Calculated properties

When PdNiLa4N4 [Cmmm] is calculated with r²SCAN-L, the calculated VBM–CBM gap is 0.00 eV.

We ran r²SCAN on SnCuSb2 [I-42d] ((001) in-plane biaxial strain of -1.5%) and found that its mean atomic volume is 29.3 A^3/atom.

We ran optPBE-vdW on Ca6Mg2CN [P4/mmm] (at 2 GPa) and found that its mean atomic volume is 25.1 A^3/atom.

When TiWSr2O6 [C2/m] (ε_[100] = -1.6%, uniaxial) is calculated with HISS, the density of electronic states g(E) within roughly 0.2 eV on either side of the Fermi level is 0.242 states/eV per atom, the strain energy is 2.145 meV atom⁻¹ and the axial stress under uniaxial loading (tensile positive) is -3.773 GPa.

When Ga2Se2Te [I4_1md] ((001) in-plane biaxial strain of -1.5%) is calculated with evGW0@r²SCAN, the calculated VBM–CBM gap is 3.06 eV.

We ran WC on BiAuCa [P6_3/mmc] and found that its calculated VBM–CBM gap is 0.00 eV.

We ran PET-OMAD-S (machine-learned potential) on Hf4B3C [Pm-3m] and found that its E_form is -0.54 eV atom⁻¹.

When AlNiMoTa [F-43m] is calculated with r²SCAN, the elastic stiffness constant C44 is 79.62 GPa, the ν_VRH is 0.322, the vL (polycrystal) is 5.429 km/s, the aggregate shear-wave velocity VS is 2.780 km/s and the Debye temperature from elastic constants is 378.6 K.

When HgSrKSb [P-43m] is calculated with r²SCAN, the elastic stiffness constant C44 is 16.90 GPa, the ν_VRH is 0.209, the vL (polycrystal) is 2.909 km/s, the aggregate shear-wave velocity VS is 1.764 km/s and the Debye temperature from elastic constants is 179.2 K.

When NiAuO2 [C2/c] is calculated with GGA-PBEsol, the total magnetic moment per atom is 0.19 μ_B/atom.

We ran HSE06 on Sn2Rh [Cmce] ((010) in-plane biaxial strain of +2%) and found that its mean atomic volume is 20.7 A^3/atom. Measurements on unstrained Sn2Rh (I4/mcm) find a volume of 19.25 Å³/atom (diffraction).

We ran SevenNet-l3i5 (machine-learned potential) on CoLaGe [P4/nmm] ((001) in-plane biaxial strain of -2.25%) and found that its mean atomic volume is 20.6 A^3/atom. In experiments on unstrained CoLaGe (P4/nmm), the volume is 20.60 Å³/atom (diffraction).